First-principles data

formula; symmetry; case; measured; theory; remark; result
monoclinic SiO₂ (silica); Cm, #8; -; volume 18.43 Å³/atom (298 K, diffraction); r²SCAN; -; volume 18.8 Å³ per atom
orthorhombic ThNi₅P₂(103) slab; Immm, #71; treated as non-magnetic; -; GGA-PBEsol; -; surface energy 1.60 J/m²
orthorhombic AgCdAlTe₃(110) slab; C222₁, #20; -; -; r2SCAN+rVV10; -; surface energy 0.35 J/m²
Rb2VF6; I4/mmm; -; -; r²SCAN; the magnetic order is undecided; "largest atomic moment 0.76 μB; magnetisation 0.08 T; lead of parallel spins over the best other order 0.0 meV per magnetic atom"